Crystal; Symmetry; System; Functional; Remark; Result; experimental value
SrLaZn3In; #156; -; r²SCAN; -; formation energy -0.4 eV atom⁻¹; -
ScCo4Zn; #216; +1.5% uniaxial strain along [111]; r²SCAN; -; net magnetization 1.0 μ_B/atom; -
Ga7AlP8; #160; -; r²SCAN; -; "a-axis length 3.858 Å; lattice constant c 75.57 Å; crystal density 3.901 g/cm^3; nearest-neighbor distance averaged over all atoms 2.361 Å"; -
YPd4CuGa2; #123; -; AM05; doubtful: it includes the strain energy of another functional's geometry; formation energy -0.6 eV atom⁻¹; -
InGaSb; #194; -; HSE06; -; formation energy 0.1 eV atom⁻¹; -
MgSn2Te3; #164; -; HSE06; doubtful: it includes the strain energy of another functional's geometry; formation energy -0.5 eV atom⁻¹; -
CoAsS (cobalt sulfarsenide); #31; -; r²SCAN; -; "a-axis length 3.466 Å; unit cell dimension b 4.585 Å; lattice constant c 5.547 Å; crystal density 6.250 g/cm^3; nearest-neighbor distance averaged over all atoms 2.269 Å; d_min(S–first shell) 2.246 Å"; CoAsS (cobaltite, Pca21): density 6.33 g/cm³ (natural mineral)
GaAl4N2P3; I-4m2; -; LC-ωPBE; -; calculated band gap E_g 5.2 eV; -
V4In2CO; P-3m1; -; SOGGA; -; formation energy -0.6 eV atom⁻¹; -
AuPd2Zn; I4/mmm; -; PBEsol; -; formation energy -0.3 eV atom⁻¹; -
wolframite-type ScNbO4; P2/c; -; r2SCAN0; -; calculated smallest direct gap 6.283 eV; band gap 4.8 eV (monoclinic wolframite-type, powder, UV-vis diffuse reflectance)
Ba4SeTe3; #47; -; PBEsol; -; "hole effective mass m_h* harmonically averaged over directions 0.400 m₀; G_Hill 18.87 GPa; Hill Young's modulus E_H 47.70 GPa; Poisson's ratio from the Hill-averaged bulk and shear moduli 0.264; polycrystalline longitudinal sound velocity 3.356 km/s"; -
Nb2Cr; #140; -; PBEsol; -; V/N 16 Å3/atom; -
InSe (indium monoselenide); #12; +1.5% biaxial strain in the (100) plane, other dimensions held; HSE06+D3; -; "nearest-neighbor distance averaged over all atoms 2.673 Å; d_min(In–first shell) 2.673 Å; longest center-to-vertex distance in the In coordination polyhedron 2.799 Å"; -
TiTe2 (titanium ditelluride); #139; -; r2SCAN+rVV10; -; V/N 25 Å3/atom; TiTe2 (P-3m1): volume 26.76 Å³/atom (diffraction)
orthorhombic lanthanum gallate; #62; +4.5% shear strain between [001] and [010]; r2SCAN+D4; -; calculated band gap E_g 4.4 eV; unstrained LaGaO3 (Pnma): band gap 4.4 eV
ZrNiZnAl; #164; on the lattice of ZrNiAuAl; HSE06; -; calculated band gap E_g 0.0 eV; -
Mo3P (trimolybdenum phosphide); #223; on the lattice of V3P; HSE06; -; electronic DOS in a window of about ±0.2 eV centered on the Fermi energy 0.391 states/eV per atom; -
Ba2ZrSnO6; #225; at 4.5 GPa; HSE06+BSE; -; "E_B of the lowest-lying direct exciton 0.535 eV; refractive index at λ = 589 nm from the Bethe–Salpeter equation 2.147"; -
SrCa4S5; C2/m; -; r²SCAN; -; "lowest Γ-point phonon frequency excluding acoustic modes (imaginary reported as negative) 102.8 1/cm; average high-frequency dielectric constant 4.526; mean long-wavelength refractive index 2.127"; -
In3Sn; #139; -; LDA; -; calculated band gap E_g 0.0 eV; -
NaBeAs; #194; -; PET-MAD-S 1.6+D3(BJ) (machine-learned potential); -; V/N 18 Å3/atom; volume 18.85 Å³/atom (diffraction)
SnSi4Ge2C; #8; -3% biaxial strain in the (001) plane; GFN1-xTB (tight binding); -; "E(ε) − E(0) 12.05 meV/atom; direction-averaged in-plane stress σ_ip (positive for tension) -3.233 GPa"; -
Ti2NbSn; #63; -; PBEsol; -; θ_D^el 368.4 K; -